First-principles data

In the lab, PdSe (P42/mbc) shows a volume of 19.50 Å³/atom (153 K, diffraction). PdSe (P63/mmc) was studied in SevenNet-l3i5 (machine-learned potential), where its volume equals 19.0 Å³/atom. Mn2PdZn (P4/mmm) (under biaxial strain of +0.5% in the (001) plane) was studied in PBE, where its volume equals 14.6 Å³/atom. Within PBE, HfTiSi4 (C2/m) is found to have a volume of 15.4 Å³/atom. Within PBEsol, Cd2TiSnO6 (R3) (under biaxial strain of -1% in the (0001) plane) is found to have a volume of 12.3 Å³/atom. Within r²SCAN+SOC, TaNbP2 (Cm) is found to have a volume of 15.8 Å³/atom. When unstrained NiS (P63/mmc) is measured, the volume is 13.60 Å³/atom (diffraction). Within PBE+D2, hexagonal nickel sulphide (under biaxial strain of +2.4% in the (11-20) plane) is found to have a volume of 13.2 Å³/atom. Within PBEsol, HfSnS4 (Cmmm) (under biaxial strain of -0.8% in the (001) plane) is found to have a volume of 22.3 Å³/atom. Experimentally, Sb (R-3m) has a volume of 30.20 Å³/atom (diffraction). Within PBE, Sb (elemental antimony) (Im-3m) is found to have a volume of 28.0 Å³/atom. Within PBE, NbW2 (Fmmm) (under biaxial strain of +2.4% in the (001) plane) is found to have a volume of 17.1 Å³/atom. Nd2Ti2O5Se (P4/mmm) was studied in PBEsol, where its volume equals 13.8 Å³/atom. Within MACE-MPA-0 (machine-learned potential), Sc3BN4 (Pm) (at 3 GPa) (remark: doubtful: it relaxed to a cell whose proportions differ from the given one's by over 8%) is found to have a volume of 13.0 Å³/atom. In2PAs (P-4m2) (uniaxial strain ε = +1% along [001]) was studied in PBEsol, where its volume equals 26.8 Å³/atom.